First-principles data

crystal, symmetry, method, volume [A^3/atom], observed
IrAuIn4, R-3m, PBE, 23.3, -
Na3AuO, Pm-3m, MACE-MPA-0 (machine-learned potential), 20.5, -
SnSi2, I-4m2, r2SCAN, 24.6, -
ordered HfSi0.5Ge0.5O4, Cmmm, PBEsol, 10.5, -
δ′-NbN, P63/mmc, PBE, 10.7, volume 10.55 Å³/atom (diffraction)
ordered SnS1.5Se0.5, Ima2, PBE, 25.3, -
Ga4TeSe2S, P2/m, PBE+D3(BJ), 25.3, -
Cu3NiAl4, Im-3m, PBE, 13.0, -
Cd2InSbS4Br2, Cm, PET-MAD-S 1.6 (machine-learned potential), 27.0, -
CsRbPdBr3Cl3, C2, PBEsol, 29.7, -
ordered Sn0.5Ge0.5S0.5Se1.5, Cm, PBE+D3(BJ), 23.1, -
gallium arsenide, -, SevenNet-0 (machine-learned potential), 23.8, volume 22.59 Å³/atom (diffraction)